Computed values

PET-OMAD-S (machine-learned potential) run on B3 ZnO finished: V/N = 11.8 Å³ per atom; vs experiment: ZnO (P63mc): volume = 11.90 Å³/atom (293 K, diffraction)
r2SCAN run on Ta2CoAl3 (R-3m, rhombohedral), -0.5% axial strain in the [11-20] direction finished: average transverse strain = 0.113 %
r2SCAN run on Sr3AlPO3 (P63/mmc, hexagonal) (remark: doubtful) finished: reciprocal of the direction-averaged inverse hole effective mass = 1.112 m₀
r2SCAN run on Cs2GeCl5I (I4mm, tetragonal), +0.75% isotropic strain within the (110) plane finished: lowest zone-center optical phonon frequency (negative if imaginary) = 35.74 cm-1, average electronic part of the relative permittivity = 3.015, polarization-averaged long-wavelength refractive index = 1.736
SG4 run on Sb4AlNAs4 (I-4, tetragonal), constrained to the Sb4GaNAs4 lattice finished: N(E) within ~0.2 eV of E_F = 0.266 states/eV per atom
PBEsol run on WCoCu (Imm2) finished: incompressibility = 266 GPa
r2SCAN run on Cs2HgGeCl6 (Fm-3m, cubic) (remark: without LO-TO splitting) finished: top zone-centre optical mode = 239 cm-1
HSE06 run on Zn2SnGeP4 (I-4, tetragonal), constrained to the Cd2SnGeP4 lattice finished: calculated E_g = 1.17 eV
r2SCAN run on Tl2GeSeTe (P21/m, monoclinic) finished: reciprocal of the direction-averaged inverse hole effective mass = 0.457 m₀
LDA run on HfPdAuIn (Imm2) finished: calculated E_g = 0.00 eV
PBEsol run on YInSc2Al2N6 (Cm, monoclinic), [001], [010] shear strain component = +1.5% finished: ε(0) = 42.6
WC run on CaNb2O6 (C2/m, monoclinic) finished: calculated E_g = 3.69 eV